DFT results

| crystal | space group | system | theory | remark | result | lab value |
|---|---|---|---|---|---|---|
| LuLiO2 | P3m1 | - | r2SCANh | - | cell volume per atom 12 Å^3/atom | - |
| RuMgO4 | I41md | - | DFT-r2SCAN | - | cell volume per atom 11 Å^3/atom | - |
| Tl-1212 Cu2PrBa2TlO7 | - | - | a test of r2SCAN's magnetic order (no splitting calculated) | - | average altermagnetic spin splitting (HSE06) 0.000 eV | - |
| Co2MnTe | Fm-3m | - | DFT-r2SCAN | - | density ρ 8.94 g/cc; signed distance to the hull of all other phases (positive above) 366 meV/atom; energy of cohesion 3.67 eV atom⁻¹; electronic density of states at the Fermi level N(EF) 0.20 per eV per atom | - |
| Li6ZrWO8 | P2 | - | DFT-r2SCAN | - | cell volume per atom 9 Å^3/atom | - |
| Mn2CaO4 | Pbcm | - | r2SCAN+U+rVV10 | - | cell volume per atom 11 Å^3/atom | volume 10.89 Å³/atom (293 K, diffraction) |
| IrCsO3 | Cmcm | - | a learned potential, which relaxed it where DFT didn't | - | relaxed volume (MLIP only) 20.69 Å^3/atom; formation energy of the structure optimised solely with a machine-learnt potential -0.909 eV atom⁻¹; ML-predicted energy above hull at the ML-relaxed geometry 221 meV/atom | - |
| MoFeSr2O6 | P21/c | - | r2SCAN+U | - | cell volume per atom 13 Å^3/atom | MoFeSr2O6 (I4/mmm): volume 12.28 Å³/atom (diffraction) |
| PdF4 | R3 | - | DFT-r2SCAN | - | density ρ 3.84 g/cc; signed distance to the hull of all other phases (positive above) 68 meV/atom; energy of cohesion 2.82 eV atom⁻¹ | - |
| CrU2 | P6/mmm | spin polarization neglected | DFT-r2SCAN | - | formation energy 0.2 eV atom⁻¹ | - |
| ZnPt2Lu | Fm-3m | - | DFT-r2SCAN | - | cell volume per atom 17 Å^3/atom | - |
| LiSi2N3 | Cc | - | DFT-r2SCAN | - | density ρ 3.08 g/cc; energy of cohesion 5.45 eV atom⁻¹ | - |
| In3Au2Mg3 | Pn-3m | - | DFT-r2SCAN | - | formation energy -0.2 eV atom⁻¹ | - |
| Ru3V | P63/mmc | - | DFT-r2SCAN | - | formation energy -0.1 eV atom⁻¹ | - |
| AlTlLiF5 | Cc | - | DFT-r2SCAN | - | density ρ 5.06 g/cc; signed distance to the hull of all other phases (positive above) 41 meV/atom; energy of cohesion 4.66 eV atom⁻¹ | - |
| Al4ZnCoNb | P4/mmm | spin polarization neglected | DFT-r2SCAN | - | bulk modulus B 136 GPa | - |
| ZrCa2Te4 | Cmmm | - | DFT-HSE06 | - | theoretical bandgap energy 0.9 eV | - |
| NbMnPb2O6 | P1 | - | PBE+U | - | density ρ 8.13 g/cc | - |
| Na4P2S6 | C2/m | - | DFT-HSE06 | - | formation energy -0.9 eV atom⁻¹ | - |
| CaPt2Si2 | I4/mmm | no spin | DFT-r2SCAN | - | density ρ 9.27 g/cc; energy of cohesion 5.52 eV atom⁻¹; electronic density of states at the Fermi level N(EF) 0.47 per eV per atom | - |
| U3O6F | C2/m | - | DFT-r2SCAN | - | theoretical bandgap energy 0.2 eV | - |
| NaCuCr2S4 | Ima2 | - | DFT-r2SCAN | - | site magnetic moment (max.) 2.85 μB; saturation magnetization 0.52 T; lowest energy among non-FM spin configurations, referenced to FM 5.7 meV per magnetic atom | - |
| Tl2Na5Cl7 | Cmmm | - | r2SCAN+rVV10 | - | total magnetic moment per atom 0.0 Bohr magnetons per atom | - |
| Fe2Ti4As3 | Amm2 | - | DFT-PBE | - | cell volume per atom 15 Å^3/atom | - |
| BaLi2GeS4 | I-42m | - | r2SCANh | - | formation energy -1.5 eV atom⁻¹ | - |
| Cu3InSnSe5 | P1 | - | DFT-HSE06 | - | theoretical bandgap energy 0.3 eV | - |
| Ga2In6PtO8 | Fm-3m | - | DFT-PBE | - | total magnetic moment per atom 0.0 Bohr magnetons per atom | - |
| Li5InO4 | Fmmm | - | DFT-r2SCAN | - | density ρ 3.49 g/cc; signed distance to the hull of all other phases (positive above) 109 meV/atom; energy of cohesion 4.03 eV atom⁻¹ | - |
| MgTlPS4 | C2/m | - | DFT-HSE06 | - | theoretical minimum direct energy gap 2.74 eV | - |
| GdLi3Cl6 | C2/m | - | r2SCAN+rVV10 | the magnetic order is undecided | total magnetic moment per atom 0.7 Bohr magnetons per atom | - |
| InKP2S7 | C2 | - | DFT-r2SCAN | - | formation energy -0.6 eV atom⁻¹ | - |
| Hg3K2S4 | Ibam | - | DFT-r2SCAN | - | relative mass taken up as O2 in the first step 7.9 % | - |